α-PbO2-type tin dioxide by BLYP → calculated maximum bandgap in the neighbourhood of the Fermi energy 1.179 eV, calculated energy separation between the highest filled and lowest empty states 1.179 eV; vs expt.: SnO2 (Pbcn): band gap = 3.74 eV (film, optical transmission)
HfZrO4, (010) film, about 10 Å thick (on the ordered crystal's own axes), with S for the outermost O by GGA-PBEsol → VBM depth below vacuum 6.98 eV